Calculated properties

DFT (r2SCAN) predicts that chalcopyrite CuGaS2 has a lattice thermal conductivity along a at 300 K by the Boltzmann equation in r2SCAN of 10.66 W/(m K), a lattice thermal conductivity along b at 300 K by the Boltzmann equation in r2SCAN of 10.66 W/(m K), a lattice thermal conductivity along c at 300 K by the Boltzmann equation in r2SCAN of 12.01 W/(m K), a free path beyond which half of the heat is carried at 300 K by the Boltzmann equation in r2SCAN of 220.4 nm, a mean lattice thermal conductivity with one isotope of each element at 300 K by the Boltzmann equation in r2SCAN of 11.18 W/(m K) and a share of the heat-carrying phonons' scattering that is by four-phonon collisions in r2SCAN at 300 K of 13.1 %. In the lab, it shows a thermal conductivity of 9.3 W/(m K) (295 K).